Simulation summary

Calculations on Al2GaScN4 [P4mm] with DFT-PBE yield an elastic Debye temperature of 882.9 K. Calculations on InGaAlN3 [P3m1] with DFT-PBE yield an elastic Debye temperature of 545.6 K. Calculations on In4Ga2P3Sb3 [Cm] with MACE-MPA-0+D3(BJ) (machine-learned potential) yield an elastic Debye temperature of 231.8 K. With DFT (LDA), we obtain for GaN an elastic Debye temperature of 615.9 K. As measured, it has a Debye temperature of 653 K (single crystal, from elastic constants, average of measured single-crystal elastic constants).